Computed values

Formula & Symmetry & Case & Functional & Remark & Calculated band gap [eV] & experiment \\
\hline
trigonal SbBAs$_2$ & P-3m1, no. 164 & - & DFT-HSE06 & - & 0.00 & - \\
cubic RuTe$_2$ & Pa-3, no. 205 & +2% biaxial strain in the (001) plane & B3LYP & doubtful: the step to a band edge, which was taken from another method's bands, may not hold here & 1.35 & unstrained RuTe2 (Pa-3): band gap = 0.39 eV (single crystal, optical absorption) \\
La2FeScO6 & P4/mmm & on the lattice of La2FeAlO6 & DFT-r2SCAN & - & 0.00 & - \\
monoclinic Ta$_2$AlLaO$_8$ & C2, no. 5 & - & DFT-r2SCAN & - & 3.93 & - \\
tetragonal SnCd$_2$GeAs$_4$ & I-4, no. 82 & - & DFT-PBEsol & - & 0.00 & - \\
trigonal MoTiN$_2$ & P-3m1, no. 164 & - & TPSS & - & 0.00 & - \\
orthorhombic BiAlAg$_6$ & Pmm2, no. 25 & +1.5% uniaxial strain along [010], other dimensions held & revPBE & - & 0.00 & - \\
HfSn3Se8 & Pm-3m & at 4 GPa & DFT-PBEsol & - & 0.00 & - \\
orthorhombic Zr$_2$SrBaO$_6$ & Amm2, no. 38 & +4.5% biaxial strain in the (001) plane, other dimensions held & HSE06@PBE & - & 4.77 & - \\
matlockite-type SrFCl & - & +3% uniaxial strain along [100], other dimensions held & PBE0@PBE & - & 8.14 & - \\
Sr4ZrTi3O12 & Pmmm & at 2 GPa & DFT-HSE06 & - & 3.57 & - \\
In4ScAlN6 & P3m1 & at 20 GPa & DFT-r2SCAN & - & 1.35 & - \\